Calculated properties

[rev-vdW-DF2] Sn2Ge2SSe3 (Pm), +0.8% biaxial strain in the (001) plane: lattice parameter a = 4.499 Å, b-axis length = 4.017 Å, c-axis length = 11.11 Å, density = 5.389 g/cm^3, mean NN distance = 2.642 Å, shortest S nearest-neighbour distance = 2.424 Å
[DFT (PBE)] Fe5Ni3 (Im-3m): lattice parameter a = 5.719 Å, density = 8.083 g/cm^3, mean NN distance = 2.477 Å
[DFT (PBE)] Ga4Al2P3As3 (Cm), +1% uniaxial strain along [010]: lattice parameter a = 14.72 Å, b-axis length = 4.008 Å, c-axis length = 9.451 Å, density = 4.030 g/cm^3, mean NN distance = 2.413 Å, shortest Ga nearest-neighbour distance = 2.392 Å
[DFT (PBE)] Au3In2 (P-3m1), +1% biaxial strain in the (0001) plane: lattice parameter a = 4.742 Å, c-axis length = 5.723 Å, density = 12.22 g/cm^3, mean NN distance = 2.832 Å, shortest In nearest-neighbour distance = 2.803 Å, largest In–ligand distance in the first coordination shell = 3.436 Å; vs lab value: unstrained Au3In2 (P-3m1): a = 4.537, c = 5.659 Å (X-ray diffraction)
[DFT (r2SCAN)] CdZn2Se3 (P3m1), +1% uniaxial strain along [11-20]: lattice parameter a = 4.094 Å, c-axis length = 20.34 Å, density = 5.361 g/cm^3, mean NN distance = 2.485 Å, shortest Cd nearest-neighbour distance = 2.604 Å, largest Cd–ligand distance in the first coordination shell = 2.643 Å
[DFT (PBEsol)] In3Al2P3As2 (Cm): lattice parameter a = 13.59 Å, b-axis length = 4.088 Å, c-axis length = 10.04 Å, density = 4.394 g/cm^3, mean NN distance = 2.443 Å, β angle of the conventional unit cell = 119.7 deg
[DFT (PBE)] RuSbAs (Pmn21), +1% biaxial strain in the (010) plane: lattice parameter a = 3.155 Å, b-axis length = 6.473 Å, c-axis length = 5.808 Å, density = 8.338 g/cm^3, mean NN distance = 2.539 Å, shortest As nearest-neighbour distance = 2.485 Å; vs lab value: unstrained RuSbAs (loellingite, Pnnm): density 8.45 g/cm³ (298 K)
[DFT (PBE)] Tm9V4P (P63/mmc): lattice parameter a = 8.998 Å, c-axis length = 9.534 Å